Calculated properties

formula & symmetry & case & theory & remark & result & lab value \\
\hline
RaSb$_2$O$_6$ & P$\bar{3}$1m, no. 162 & +1.5% biaxial strain in the (0001) plane & PET-MAD-S 1.6 (machine-learned potential) & - & strain energy E$_s$ 5.009 meV/atom; mean in-plane stress (negative in compression) 3.245 GPa & - \\
Sb$_2$STe$_2$ & R$\bar{3}$m, no. 166 & - & GAM & doubtful: the gap is so narrow that the bands may be inverted & m$_e$* 0.09 m_e & - \\
Co$_2$Ni$_2$PtAl$_5$ & P2/m, no. 10 & - & DFT (PBEsol) & - & density of electronic states g(E) within roughly 0.2 eV on either side of the Fermi level 0.557 states/eV per atom & - \\
C$_7$H$_3$IN$_4$ & P2$_1$, no. 4 & at 4.5 GPa & rVV10 & without LO-TO splitting & highest optical phonon frequency at Γ 3170 cm-1 & - \\
Mn$_3$Sn$_2$ & Pnma, no. 62 & +5.4% shear strain between [100] and [010] & N12 & - & density of electronic states g(E) within roughly 0.4 eV on either side of the Fermi level 1.035 states/eV per atom; spin polarization near E$_F$ -1.24 %; largest on-site spin moment 2.307 Bohr magnetons & unstrained Mn3Sn2 (Pnma): ordered moment 3 μB (powder, for Mn, neutron diffraction at low temperature) \\
Ba3Ag3AuIn2 & Cm & - & DFT (r2SCAN) & - & volume 30 Å^3/atom & - \\
MgBeSi$_2$As$_4$ & I$\bar{4}$, no. 82 & -3% biaxial strain in the (001) plane, other dimensions held & DFT (r2SCAN) & - & reciprocal of the direction-averaged inverse hole effective mass 0.280 m_e; strain energy E$_s$ 21.26 meV/atom; mean in-plane stress (negative in compression) -5.682 GPa & - \\
MnRuCoGa & R3m, no. 160 & on the lattice of MnRuIrGa & hybrid DFT (HSE06) & - & magnetic moment per atom 0.3 Bohr magnetons per atom & - \\